According to PBE, cubic gallium monophosphide (at 1 GPa) has an electron effective mass m* of 0.32 m₀. As measured, GaP (F-43m) has an electron mass of 0.25 m_e (n-type, cyclotron mass, B along [100], pulsed-field cyclotron resonance).
According to GFN1-xTB (tight binding), B2NP [I-42d] (+1% biaxial strain in the (110) plane) has an electron effective mass m* of 0.70 m₀.
According to SCAN, ordered AlAs₀.₅Sb₀.₅ [P4̄m2, no. 115] has an electron effective mass m* of 0.17 m₀.
At the r2SCAN+D4 level, rock salt sodium fluoride [Fm3̄m, no. 225] shows an electron effective mass m* of 0.57 m₀.
According to r2SCAN, B1 lithium chloride (+1.2% biaxial strain in the (001) plane) has an electron effective mass m* of 0.46 m₀.
At the PBEsol level, CuAu-type In₀.₅Ga₀.₅P (-1% biaxial strain in the (001) plane) shows an electron effective mass m* of 0.08 m₀. In the lab, In0.5Ga0.5P (alloy, F-43m) shows an electron mass of 0.092 m_e (film, optically detected cyclotron resonance).
At the PBEsol level, Na5LiS3 [Imm2] shows an electron effective mass m* of 0.29 m₀.
At the PBE level, rock salt burnt lime [Fm3̄m, no. 225] (+1.6% uniaxial strain along [111]) shows an electron effective mass m* of 0.59 m₀. As measured, unstrained CaO (phase not stated) has an electron mass of 0.5 m_e (700 K, Hall mobility).
According to PBE, ordered In₀.₅Al₀.₅P [P3m1, no. 156] (on the lattice of GaAlP2) has an electron effective mass m* of 0.34 m₀.
At the PW91 level, B1 muriate of potash shows an electron effective mass m* of 0.45 m₀. In the lab, it shows an electron mass of 0.922 m_e (polaron mass, cyclotron resonance).
At the RPBE+D3 level, Ga₂AlAs₃ [I4̄m2, no. 119] shows an electron effective mass m* of 0.07 m₀.
According to LDA, ordered Cd₀.₅Zn₀.₅Te [P3m1, no. 156] has an electron effective mass m* of 0.07 m₀.
At the PBE level, fluorite-type mercury difluoride (at 1.5 GPa) shows an electron effective mass m* of 0.27 m₀.
According to r2SCAN, wurtzite zinc monosulfide [P6₃mc, no. 186] has an electron effective mass m* of 0.20 m₀. In the lab, it shows an electron mass of 0.28 m_e (experimental value quoted from Madelung's 1992 compilation).
At the LDA level, YAlN₂ [P3m1, no. 156] shows an electron effective mass m* of 0.26 m₀.
At the PBEsol level, CdPbS₂ [P4̄m2, no. 115] (on the lattice of CdHgS2) shows an electron effective mass m* of 0.44 m₀.
At the LDA level, ordered Mg₀.₅Zn₀.₅Se [P3m1, no. 156] (+2% biaxial strain in the (0001) plane) shows an electron effective mass m* of 0.11 m₀.
At the r2SCAN level, GaAl₂N₃ [I4/mmm, no. 139] (-2.25% biaxial strain in the (100) plane) (remark: doubtful) shows an electron effective mass m* of 0.51 m₀.
At the PBEsol level, HfOS (hafnium oxysulfide) [P2₁3, no. 198] shows an electron effective mass m* of 0.87 m₀.
According to rev-vdW-DF2, Cs₂Sb₂Al₂O₇ [P3̄m1, no. 164] has an electron effective mass m* of 0.76 m₀.
At the PBEsol level, zinc blende cadmium(II) telluride (-1.2% biaxial strain in the (001) plane) shows an electron effective mass m* of 0.06 m₀. Experimentally, unstrained CdTe (F-43m) has an electron mass of 0.1 m_e (298 K).
According to LDA, wurtzite AlN [P63mc] (-1% biaxial strain in the (0001) plane) has an electron effective mass m* of 0.31 m₀.
According to LDA+SOC, antifluorite Li2Se [Fm-3m] has an electron effective mass m* of 0.37 m₀.
According to PBE, BN (boron nitride) [F4̄3m, no. 216] (+1% biaxial strain in the (110) plane) has an electron effective mass m* of 0.39 m₀.
According to RPBE, Li₈SeO₃ [Pm3̄m, no. 221] has an electron effective mass m* of 0.56 m₀.
At the LDA (VWN) level, BaCuSF (barium copper sulfide fluoride) [P4/nmm, no. 129] shows an electron effective mass m* of 0.49 m₀.
At the LDA (VWN) level, ordered In₀.₅Al₀.₅N [R3̄m, no. 166] shows an electron effective mass m* of 0.33 m₀.
At the PBEsol level, Na4H3Cl [Pm-3m] shows an electron effective mass m* of 0.48 m₀.
According to LDA, KCdP [P4/nmm, no. 129] has an electron effective mass m* of 0.11 m₀.
According to PBEsol, rock-salt MgS [Fm-3m] (-1% biaxial strain in the (001) plane) has an electron effective mass m* of 0.34 m₀.
At the PBE level, CaCN2 [R-3m] shows an electron effective mass m* of 0.62 m₀.
At the r2SCAN level, YGaN₂ [P4̄m2, no. 115] shows an electron effective mass m* of 0.23 m₀.